DFT results

[r2SCAN] chromium nitride (Pm-3n, No. 223): density = 4.14 g cm⁻³, E_compound − E_competing phases = 395 meV/atom, atomisation energy per atom = 4.61 eV per atom, density of states at the Fermi level = 0.25 per eV per atom [measured: CrN (fcc, Fm-3m): density 6.14 g/cm³; CrN (rock-salt, Fm-3m): cohesive energy 5.15 eV per atom]
[r2SCAN+U] IrBO3 (R-3c): enthalpy of formation = -1.69 eV per atom
[HSE06] NbKrBr5 (P-1, No. 2): computed E_g^dir = 2.58 eV
[PBE] half-Heusler MnNiSb (F-43m): volume = 17.2 Å³/atom [measured: volume 17.23 Å³/atom (diffraction)]
[HSE06] thallium selenite (P-3m1, No. 164): computed bandgap energy = 3.17 eV
[r2SCAN+rVV10] WTi2Li2OF14 (Cc, No. 9): net magnetic moment μ = 0.00 μB per atom
[r2SCAN] Ca2NbWO6 (P21/c): highest magnetic moment on any atom = 0.99 μB, saturation magnetisation μ_0M_s = 0.00 T, energy by which FM order is favored over the best competing order = -139.7 meV per magnetic atom
[HSEsol] TlRbCl2 (Pmma, No. 51): computed bandgap energy = 3.41 eV
[r2SCAN] MnMo (Pm-3m, No. 221): highest magnetic moment on any atom = 2.74 μB, saturation magnetisation μ_0M_s = 0.58 T, absolute spin polarisation at the Fermi level = 49 %
[r2SCAN] Ga2Co2Sr (I4/mmm, No. 139): volume = 18.4 Å³/atom
[r2SCAN+rVV10] BaSrS2 (P4/nmm): enthalpy of formation = -2.44 eV per atom
[r2SCAN] Re2NiIr2 (I4/mmm): enthalpy of formation = -0.08 eV per atom
[PBE] SiOTe (R-3, No. 148): computed bandgap energy = 2.45 eV
[r2SCAN] Ba2AgReO6 (R-3): volume = 15.0 Å³/atom
[r2SCAN] TiPa2N3 (Immm, No. 71): enthalpy of formation = -1.68 eV per atom
[r2SCAN] Pd4EuCa2As4 (Pmmm, No. 47): volume = 20.3 Å³/atom
[r2SCAN] AlLiSi (F-43m, No. 216): enthalpy of formation = -0.26 eV per atom
[r2SCAN+U] MnGeO4 (I4_1md, No. 109): highest magnetic moment on any atom = 2.56 μB, saturation magnetisation μ_0M_s = 0.00 T, energy by which FM order is favored over the best competing order = -12 meV per magnetic atom
[r2SCAN+U] FeVO5P (C2/c, No. 15): volume = 11.2 Å³/atom
[PBE] AlTiFe2 (Fm-3m, No. 225): enthalpy of formation = -0.45 eV per atom
[r2SCAN] NiThP (P-6m2, No. 187): computed bandgap energy = 0.00 eV
[r2SCAN] gadolinium borate (P2_1/c, No. 14): enthalpy of formation = -3.28 eV per atom
[r2SCAN] TaEuBa2O6 (R-3, No. 148): enthalpy of formation = -3.27 eV per atom
[r2SCAN] Pr2Ga (P63/mmc) (remark: 4f levels left out): computed bandgap energy = 0.00 eV